Simulation summary

| crystal | space group | system | observed | theory | cell volume per atom [Å3/atom] |
|---|---|---|---|---|---|
| PdTe2 | P-3m1 | -0.8% biaxial strain in the (0001) plane | unstrained PdTe2 (P-3m1): volume 23.90 Å³/atom (113 K, diffraction) | PBEsol | 24 |
| ZnTe | F-43m | - | volume 28.22 Å³/atom (diffraction) | PBEsol | 28 |
| ordered Sn0.25Si0.75 | P-4m2 | - | - | PBEsol | 23 |
| MAX-phase Ti2CGe | - | - | - | r²SCAN | 13 |
| InI | Cmcm | pressure: 4 GPa | InI (Cmcm) at ambient pressure: volume 37.20 Å³/atom (diffraction) | PBEsol | 30 |
| TiCuAl2 | P-6m2 | - | - | PET-MAD-S 1.6 (machine-learned potential) | 15 |
| CaPb3 | Pm-3m | - | volume 29.25 Å³/atom (diffraction) | PBE+D3(BJ) | 29 |
| PdAuSiSb | P3m1 | - | - | r²SCAN | 20 |
| c-BN | - | - | volume 5.91 Å³/atom (diffraction) | PET-OMat-S+D3(BJ) (machine-learned potential) | 6 |
| ScAg2Mg | Fm-3m | - | - | PET-OMAD-S (machine-learned potential) | 18 |
| Na4Br3F | Pm-3m | - | - | PBEsol | 24 |
| rock-salt SnAs | Fm-3m | uniaxial [001] strain of +2% | - | SevenNet-0 (machine-learned potential) | 25 |